Computed values

We ran HSE12 on gadolinium disilicate (#12) (remark: doubtful) and found that its hole eff. mass (directional harmonic avg.) is 1.975 m_0.
We ran r2SCAN on Cs2GeClBr3 (#71) ((001)-plane biaxial strain: -3%) and found that its hole eff. mass (directional harmonic avg.) is 0.138 m_0, its strain energy is 11.38 meV/atom and its average in-plane stress (tensile positive) is -1.695 GPa.
We ran TASK on WLa2O6 (#31) ((001)-plane biaxial strain: -2.25%, cell clamped out of plane) (remark: doubtful) and found that its hole eff. mass (directional harmonic avg.) is 2.554 m_0.
When GaAl7P2As6 (Pm) (+2% biaxial strain in the (100) plane) is calculated with GLLB-SC, the hole eff. mass (directional harmonic avg.) is 0.308 m_0.
We ran GLLB-SC on Zn2PbS3 (#156) and found that its hole eff. mass (directional harmonic avg.) is 0.681 m_0.
We ran r2SCAN+rVV10 on NiSeO3 (Pnma) (-4.5% biaxial strain in the (001) plane) (remark: not the ground state) and found that its hole eff. mass (directional harmonic avg.) is 1.768 m_0 and its largest single-site spin moment (m_max) is 1.694 μB. In the lab, unstrained NiSeO3 (Pnma) shows an ordered moment of 2.11 μB (for Ni, 2.3 K, neutron powder diffraction).
When FeSr2AsO6 (#87) (FM spin arrangement) is calculated with HSE06 (remark: doubtful), the hole eff. mass (directional harmonic avg.) is 1.091 m_0.
When InNaAsH (#186) is calculated with r2SCAN, the hole eff. mass (directional harmonic avg.) is 0.965 m_0, the shear modulus (VRH average) is 20.78 GPa, the aggregate Young's modulus Y (VRH) is 51.01 GPa, the C11 is 83.29 GPa and the C12 is 26.56 GPa.
We ran rVV10 on C7H5NO5 (#2) ((001)-plane biaxial strain: -1.5%) and found that its hole eff. mass (directional harmonic avg.) is 2.471 m_0, its strain energy is 0.376 meV/atom and its average in-plane stress (tensile positive) is -0.438 GPa.
We ran r2SCAN on Pb7Se3Te4 (#160) and found that its hole eff. mass (directional harmonic avg.) is 0.158 m_0.
We ran HSE06 on digallium pentatelluride (#87) (+2% uniaxial deformation along [100]) (remark: doubtful) and found that its hole eff. mass (directional harmonic avg.) is 0.415 m_0.
When Al2GaInBAs5 (#8) is calculated with r2SCAN, the hole eff. mass (directional harmonic avg.) is 0.345 m_0.
When hexagonal diamond Si (P63/mmc) (+1.5% shear strain between [0001] and [1-100]) is calculated with PBEsol (remark: doubtful: the gap is so narrow that the bands may be inverted), the hole eff. mass (directional harmonic avg.) is 0.261 m_0. In the lab, unstrained Si (Fd-3m) shows a hole mass of 0.49 m_e (300 K).
We ran rev-vdW-DF2 on Ge2ZrF8 (#12) (-0.5% uniaxial deformation along [010]) and found that its hole eff. mass (directional harmonic avg.) is 1.582 m_0, its strain energy is 0.164 meV/atom and its applied uniaxial stress (σ > 0 for tension) is -0.549 GPa.
We ran r2SCAN+D3(BJ) on C6H3Cl3 (#15) (at 3 GPa) and found that its hole eff. mass (directional harmonic avg.) is 1.431 m_0.
When AgKH3 (#139) is calculated with r2SCAN, the hole eff. mass (directional harmonic avg.) is 0.201 m_0, the shear modulus (VRH average) is 14.67 GPa, the aggregate Young's modulus Y (VRH) is 35.65 GPa, the C11 is 44.56 GPa and the C12 is 3.77 GPa.
We ran r2SCAN+D3(BJ) on C2H4N2S2 (#14) (at 4 GPa) and found that its hole eff. mass (directional harmonic avg.) is 2.372 m_0.
We ran r2SCAN+D3(BJ) on C5H8Se3 (C2/c) (on the lattice of C5H8Te3) (remark: doubtful) and found that its hole eff. mass (directional harmonic avg.) is 2.950 m_0.
When AlInZn3Se6 (#146) ((0001)-plane biaxial strain: +1.5%) is calculated with PBEsol, the hole eff. mass (directional harmonic avg.) is 0.382 m_0, the median of the energy distribution of optical transitions is 4.903 eV, the strain energy is 2.780 meV/atom and the average in-plane stress (tensile positive) is 1.281 GPa.
When BeCd3Se4 (#160) is calculated with BEEF-vdW, the hole eff. mass (directional harmonic avg.) is 0.239 m_0.
When GaB2NP2 (P3m1) is calculated with MS2, the hole eff. mass (directional harmonic avg.) is 0.401 m_0.
We ran r2SCAN+D3(BJ) on NbTaI6Br2 (#5) (remark: doubtful) and found that its hole eff. mass (directional harmonic avg.) is 0.751 m_0.
We ran r2SCAN on Al2Mg3SiO8 (#8) ((010)-plane biaxial strain: +0.5%) and found that its hole eff. mass (directional harmonic avg.) is 3.460 m_0, its strain energy is 0.348 meV/atom and its average in-plane stress (tensile positive) is 1.451 GPa.
When ZrMgTe2 (#194) (at 2 GPa) is calculated with TM (remark: doubtful: the gap is so narrow that the bands may be inverted), the hole eff. mass (directional harmonic avg.) is 0.623 m_0.